Calculations on monoclinic Nb₄W₂C₅ (space group C2) with r2SCAN+SOC yield a density of states N(E) averaged over approximately E_F ± 0.4 eV of 0.376 states/eV per atom.

Calculations on S_O in hexagonal Y₃InO (space group P6₃/mmc) (1/6 substitution) with DFT (PBEsol) yield a density of states N(E) averaged over approximately E_F ± 0.4 eV of 0.820 states/eV per atom.

With DFT (PBEsol), we obtain for V substituting for Ta in TaFe (space group Pm-3m) (1 in 16) a density of states N(E) averaged over approximately E_F ± 0.4 eV of 0.859 states/eV per atom, a spin polarization ratio near the Fermi energy of 56.36 %, a total spin magnetic moment of the cell of 14.21 μ_B and a highest spin moment of any atom of 1.083 μ_B.

Calculations on tetragonal Pd₅Au (space group P4/mmm) with HSE03 yield a density of states N(E) averaged over approximately E_F ± 0.4 eV of 1.094 states/eV per atom.

With vdW-DF-C09, we obtain for tetragonal Sr₂Au₃AgGa₄ (space group P4̄m2) a density of states N(E) averaged over approximately E_F ± 0.4 eV of 0.457 states/eV per atom.

With r2SCAN+rVV10, we obtain for Ba_Ta (q = 0) in trigonal Ba₃ScTa₂O₉ (space group P3̄m1) (30-atom supercell) a density of states N(E) averaged over approximately E_F ± 0.4 eV of 0.206 states/eV per atom.

With SCAN+rVV10, we obtain for orthorhombic TiSbTe (space group Immm) a density of states N(E) averaged over approximately E_F ± 0.4 eV of 0.278 states/eV per atom.

In experiments on Fe2B (I4/mcm), the ordered moment is 1.9 μB (tetragonal CuAl2-type, for Fe). Calculations on tetragonal Fe₂B (space group I4/mcm) with hybrid DFT (HSE06) yield a density of states N(E) averaged over approximately E_F ± 0.4 eV of 0.308 states/eV per atom, a spin polarization ratio near the Fermi energy of -23.33 % and a highest spin moment of any atom of 2.951 μ_B.

With r2SCAN+rVV10, we obtain for hexagonal Co₂Pd (space group P6̄2m) a density of states N(E) averaged over approximately E_F ± 0.4 eV of 0.777 states/eV per atom, a spin polarization ratio near the Fermi energy of -66.14 % and a highest spin moment of any atom of 2.022 μ_B.

Calculations on V_Nb (q = 0) (site 1 of 4) in monoclinic Zr₃Nb₄N₇ (space group Cm) (42-atom supercell) with hybrid DFT (HSE06) yield a density of states N(E) averaged over approximately E_F ± 0.4 eV of 0.248 states/eV per atom.

With hybrid DFT (HSE06), we obtain for Gaᵢ (q = 0) in tetragonal SrPt₂GaGe (space group P4/nmm) (30-atom supercell) a density of states N(E) averaged over approximately E_F ± 0.4 eV of 0.371 states/eV per atom.

With DFT (r2SCAN), we obtain for Ga_Rh (q = 0) in triclinic Rh₂Ga₅ (space group P1̄) (28-atom supercell) a density of states N(E) averaged over approximately E_F ± 0.4 eV of 0.265 states/eV per atom.

With hybrid DFT (HSE06), we obtain for tetragonal TaPd (space group P4/nmm) a density of states N(E) averaged over approximately E_F ± 0.4 eV of 0.400 states/eV per atom.

With r2SCAN+rVV10, we obtain for tetragonal NbMnPt₁₄ (space group P4/mmm) a density of states N(E) averaged over approximately E_F ± 0.4 eV of 0.971 states/eV per atom, a spin polarization ratio near the Fermi energy of 5.94 % and a highest spin moment of any atom of 4.148 μ_B.

Calculations on Mo_Al in Ti₂AlN MAX phase (1/8 substitution) with HSE12 yield a density of states N(E) averaged over approximately E_F ± 0.4 eV of 0.267 states/eV per atom.

Calculations on Hf_Al (q = 0) (next to 8 Al and 4 Hf) in monoclinic HfCr₂Al₅ (space group C2/m) (32-atom supercell) with r2SCAN+SOC yield a density of states N(E) averaged over approximately E_F ± 0.4 eV of 0.639 states/eV per atom.